r²SCAN+rVV10 gives rhombohedral magnesium aluminum sulfide MgAl₂S₄ (space group R-3m) (T = 600 K) a lattice thermal conductivity of 8.1 W/(m K), an isotopically pure lattice thermal conductivity of 8.1 W/(m K), a lattice thermal conductivity in 100 nm grains of 5.9 W/(m K), a lattice thermal diffusivity of 4.2 mm²/s, an isochoric heat capacity of 1.93 MJ/(m³ K) and a heat capacity weighted anharmonic linewidth percent of frequency of 2.4.
Measurements on Ag2CdGeS4 (Pna21) find a band gap of 2.32 eV (UV/vis/NIR diffuse reflectance). r2SCAN gives Ag2CdGeS4 (space group Pna21) a calculated least direct gap of 1.32 eV.